## Be2Ge2PSb3 in C2
GGA-PBEsol results
V/N: 22.8 Å³ per atom

## In2Al3As5 in Cm
r2SCAN+rVV10 results
V/N: 24.7 Å³ per atom

## Ca2AgSbS4 in P2/m
PET-OMAD-S (machine-learned potential) results
V/N: 21.5 Å³ per atom

## LiSrSb in P4/nmm
HSE results
V/N: 27.7 Å³ per atom
experiment: LiSrSb (Pnma): volume = 27.29 Å³/atom (diffraction)

## TiNb5Co8Ag2 in P2/m
GGA-PBEsol results
V/N: 13.5 Å³ per atom

## Mg3Pd4As in C2/m
PET-OMAD-S (machine-learned potential) results
V/N: 15.4 Å³ per atom

## Sr3Au6Zn3Al2Ga in F222
r²SCAN results
V/N: 21.5 Å³ per atom

## Fe5CoPtNi5 in Cm
MACE-MPA-0 (machine-learned potential) results
V/N: 11.9 Å³ per atom

## Mg3Pt7 in C2/m
r²SCAN results
V/N: 15.3 Å³ per atom

## H4NF-III
vdW-DF3-opt2 results
V/N: 5.8 Å³ per atom
experiment: H4NF (P63mc): volume = 10.17 Å³/atom (diffraction)

## Nb2MoGe2 in P4/mbm
HSE results
V/N: 16.0 Å³ per atom

## Ca4Cu8SiGeAs6 in I-42m
BEEF-vdW results
V/N: 18.2 Å³ per atom

## Cs2Au4AsP in Amm2
r²SCAN results
V/N: 32.5 Å³ per atom

## CaZn2GaSi in I-4m2
r2SCAN+SOC results
V/N: 18.2 Å³ per atom

## nickel pyrovanadate in C2/c
HSE results
remark: not the ground state
V/N: 13.3 Å³ per atom
experiment: Ni2V2O7 (P21/c): volume = 11.33 Å³/atom (diffraction)

## Nb2Mo3Si10 in Fmmm
r²SCAN results
V/N: 13.9 Å³ per atom

## HfV5 in P2/m
PET-OMAD-S (machine-learned potential) results
V/N: 14.3 Å³ per atom

## Hf2S3Se in P-3m1
rev-vdW-DF2 results
V/N: 23.0 Å³ per atom

## SbTeS in P-1
PET-OMAD-S+D3(BJ) (machine-learned potential) results
V/N: 25.2 Å³ per atom

## NbCoP in Pnma
GGA-PBEsol results
V/N: 12.4 Å³ per atom

## MgCdZn4S6 in Cm
MACE-MPA-0 (machine-learned potential) results
V/N: 21.6 Å³ per atom

## TiNbSi4 in F222
GGA-PBEsol results
V/N: 14.1 Å³ per atom

## Cd4S3Te in Cm
DFT-LDA results
V/N: 26.5 Å³ per atom

## Ag2HgSI2 in Cmc21
GGA-PBEsol results
V/N: 30.1 Å³ per atom
experiment: volume = 30.60 Å³/atom (diffraction)